Calculated properties

PBE run on TaNb2AsO10 (Pm, monoclinic), at p = 2.5 GPa finished: conduction-band effective mass = 0.94 mₑ
PBE run on LiBiHf2O6 (C2/m), +1.6% biaxial strain in the (001) plane finished: maximum first-shell Hf–neighbour separation r_max = 2.108 Å, strain perpendicular to the (001) plane = -1.578 %
rVV10 run on MoReTe4 (P-6m2), at 0.5 GPa finished: calculated bandgap energy = 0.00 eV
PBEsol run on Li9P2N (R-3m, rhombohedral), -3% (10-10) biaxial strain finished: hole effective mass m_h* harmonically averaged over directions = 0.975 mₑ, E_strain = 9.189 meV atom⁻¹, mean biaxial stress (tension positive) = -3.224 GPa
PBEsol run on VCoSi (F-43m, cubic) finished: c44 = 118.2 GPa, ν_VRH = 0.273, longitudinal sound velocity v_l (polycrystalline) = 7.776 km/s, polycrystalline shear wave velocity = 4.348 km/s, Debye temperature from elastic constants = 615.2 K
PBE+D3(BJ) run on WNb3S7Se (P3m1, trigonal), at p = 1.5 GPa finished: calculated bandgap energy = 0.00 eV
SevenNet-l3i5 (machine-learned potential) run on Al3C2Si (P63/mmc, hexagonal) (remark: doubtful: it relaxed to a cell whose proportions differ from the given one's by over 8%) finished: c11 = 201.7 GPa, c12 = 84.23 GPa, c13 = 40.08 GPa, c33 = 168.0 GPa, c44 = -3.49 GPa
AM05 run on CoAg3 (R-3m, rhombohedral) finished: D(E) averaged from about 0.2 eV below to about 0.2 eV above E_F = 0.806 states/eV per atom, avg. Fermi velocity v_F = 4.013 10⁵ m/s, spin polarization around the Fermi energy = -65.53 %, maximum site-projected spin moment = 1.765 μB
rev-vdW-DF2 run on IrPtGe2 (Pmn21, orthorhombic), at p = 6 GPa finished: D(E) averaged from about 0.2 eV below to about 0.2 eV above E_F = 0.146 states/eV per atom
GW (G₀W₀@PBE) run on PbCl2 (Cmce, orthorhombic) finished: calculated bandgap energy = 4.47 eV; vs experiment: PbCl2 (Pnma): band gap = 4.86 eV (probably a direct gap, at an unstated temperature, from optical spectra, on microcrystals embedded in NaCl)
revPBE run on Ti2TaVSi4 (Pmm2, orthorhombic) (remark: doubtful: it includes the strain energy of another functional's geometry) finished: formation energy = -0.36 eV atom⁻¹
PET-OMat-S (machine-learned potential) run on FePtCo6 (Cmcm, orthorhombic) finished: B_0 = 164 GPa